Simulation summary

When the (010) WAlO<sub>4</sub> surface [No. 14] (6.8 Å film) is calculated with DFT (r2SCAN), the E<sub>vac</sub> − E<sub>F</sub> is 4.59 eV.
When HZn<sub>2</sub>BO<sub>4</sub> [No. 4] is calculated with DFT-PBEsol, the calculated width of the largest electronic gap close to E<sub>F</sub> is 3.047 eV and the calculated energy of the lowest unoccupied state relative to the highest occupied state is 3.047 eV. In the lab, it shows a band gap of 5.33 eV (powder, 295 K, diffuse reflectance).
When a Se atom occupying an O lattice site (Se<sub>O</sub>) (site 2 of 2) in orthorhombic perovskite ScAlO<sub>3</sub> (1 in 24) is calculated with hybrid DFT (HSE06), the calculated width of the largest electronic gap close to E<sub>F</sub> is 5.226 eV and the calculated energy of the lowest unoccupied state relative to the highest occupied state is 5.226 eV.
We ran hybrid DFT (HSE06) on BaPt4Pd8 [C2/m] and found that its electronic density of states near the Fermi level (within about 0.4 eV) is 0.794 states/eV per atom.
We ran DFT-PBEsol on neutral interstitial Y (Y<sub>i</sub>) in Mg<sub>3</sub>Y<sub>3</sub>PdCuGa [No. 143] (27-atom cell) and found that its electronic density of states near the Fermi level (within about 0.4 eV) is 0.661 states/eV per atom.
When a Zr atom occupying a Sc lattice site (Zr<sub>Sc</sub>) (next to 5 Cl and 1 Co) in Sc<sub>7</sub>CoCl<sub>12</sub> [No. 148] (1 in 14) is calculated with hybrid DFT (HSE06), the calculated width of the largest electronic gap close to E<sub>F</sub> is 0.781 eV, the calculated energy of the lowest unoccupied state relative to the highest occupied state is 0.781 eV, the net spin magnetic moment per cell is 1 μB and the largest on-site spin moment is 0.511 μB.
When a neutral Cu interstitial defect (Cu<sub>i</sub>) in TaWSe<sub>3</sub>Te [No. 44] (24-atom cell, from the pure elements) is calculated with PET-OMat-S (machine-learned potential) (remark: doubtful: it includes the strain energy of another functional's geometry), the E<sub>f</sub> is 0.54 eV.
When the (100) MoNi<sub>2</sub>Si<sub>2</sub> surface [No. 127] (13.4 Å film) is calculated with DFT (r2SCAN), the calculated band gap E<sub>g</sub> is 0.00 eV.
We ran hybrid DFT (HSE06) on the (11-20) surface of GaBP2 [P3m1] (7.0 Å film) and found that its E<sub>vac</sub> − E<sub>CBM</sub> is 3.91 eV.
When the (010) IrSb<sub>2</sub> surface [No. 14] (13.1 Å film) is calculated with HSE12, the ionization energy is 5.01 eV.
We ran PET-OMat-S (machine-learned potential) on a Lu atom occupying a Sc lattice site (Lu<sub>Sc</sub>) (next to 2 In and 10 Sc) in Sc<sub>7</sub>In [No. 225] (1 in 28) and found that its substitutional energy is 0.05 eV.
We ran hybrid DFT (HSE06) on an As atom occupying a Se lattice site (As<sub>Se</sub>) (next to 1 Bi and 3 In) in In<sub>2</sub>BiSe<sub>4</sub> [No. 74] (1 in 16) and found that its electronic density of states near the Fermi level (within about 0.4 eV) is 0.191 states/eV per atom.
We ran hybrid DFT (HSE06) on Pb substituting for Al (site 3 of 4) in GaAl2N2P [P3m1] (1 in 16) and found that its electronic density of states near the Fermi level (within about 0.4 eV) is 0.065 states/eV per atom.
When a sheet of Hf2TiSnS8 [C2/m] (2 layers) is calculated with optB88-vdW, the energy of cleavage is 0.42 J m-2.
When Ir4Sb3AsTe4 [P1] is calculated with MACE-MPA-0 (machine-learned potential), the cell volume per atom is 22.1 Å3/atom.
When Bi substituting for Te (site 1 of 3) in Ca6SeTe5 [C2/m] (1 in 20) is calculated with r2SCAN+D3(BJ), the net spin magnetic moment per cell is 1 μB and the largest on-site spin moment is 0.453 μB.
We ran DFT-PBEsol on Ni2AgIn2 [P-3m1] and found that its K<sub>0</sub> is 115 GPa.
When F substituting for O (site 4 of 4) in GdInO3 [P63cm] (1 in 18) is calculated with hybrid DFT (HSE06) (remark: doubtful), the net spin magnetic moment per cell is 42 μB and the largest on-site spin moment is 6.844 μB.
When the (100) surface of CeS2 [P4/nmm] (12.0 Å film) is calculated with hybrid DFT (HSE06), the calculated band gap E<sub>g</sub> is 0.85 eV.
We ran r2SCAN+rVV10 on a Ti atom occupying a Sn lattice site (Ti<sub>Sn</sub>) in a sheet of HfZrSnS<sub>6</sub> (1 in 4) and found that its E<sub>vac</sub> − E<sub>CBM</sub> is 5.80 eV.
We ran hybrid DFT (HSE06) on a Be atom occupying a Li lattice site (Be<sub>Li</sub>) in RbLiCdS<sub>2</sub> [No. 119] (1 in 5) and found that its calculated width of the largest electronic gap close to E<sub>F</sub> is 2.905 eV and its calculated energy of the lowest unoccupied state relative to the highest occupied state is 0.000 eV.
We ran hybrid DFT (HSE06) on a (001)-cut slab of Ni<sub>2</sub>PtF<sub>8</sub> (about 8 Å thick (on the ordered crystal's own axes), with H for the outermost F) and found that its ionization energy is 7.90 eV.
When In<sub>2</sub>AlGa<sub>3</sub>P<sub>4</sub>As<sub>2</sub> [No. 5] is calculated with DFT (LDA), the harmonic average of the effective mass of holes over crystal directions is 0.132 m₀.
When Cu substituting for Fe (next to 4 Fe and 4 Ge) in Fe2CoGe [F-43m] (12.5% Cu) is calculated with DFT-PBEsol, the electronic density of states near the Fermi level (within about 0.4 eV) is 0.637 states/eV per atom, the degree of spin polarisation around E<sub>F</sub> is -22.75 %, the net spin magnetic moment per cell is 20.15 μB and the largest on-site spin moment is 2.639 μB.